Computed values

Al4Cu2NbW (space group C222), C222 order / PET-OMAD-S (machine-learned potential) / average volume per atom: 14.4 Å³/atom
TeZn (space group P6_422) / r²SCAN / average volume per atom: 25.9 Å³/atom; vs experiment: TeZn (F-43m): volume 28.22 Å³/atom (diffraction)
C6H6Ga2F2O4 (space group P-1) / r²SCAN+D3(BJ) / average volume per atom: 10.4 Å³/atom
Cl2I2MgTl2 (space group I4/mmm), at 1.5 GPa / r²SCAN / average volume per atom: 30.2 Å³/atom
LiRuSiTa (space group F-43m) / PET-OMat-S (machine-learned potential) / average volume per atom: 13.8 Å³/atom
CoO6Sr2U (space group Fm-3m) / r²SCAN / average volume per atom: 13.7 Å³/atom
Ag3F3O3Te (space group R3) / r²SCAN-L / average volume per atom: 14.2 Å³/atom
NaCuSe (space group Cmme), +1% biaxial strain in the (001) plane / PBEsol / average volume per atom: 24.2 Å³/atom; vs experiment: unstrained NaCuSe (P4/nmm): volume 19.11 Å³/atom (diffraction)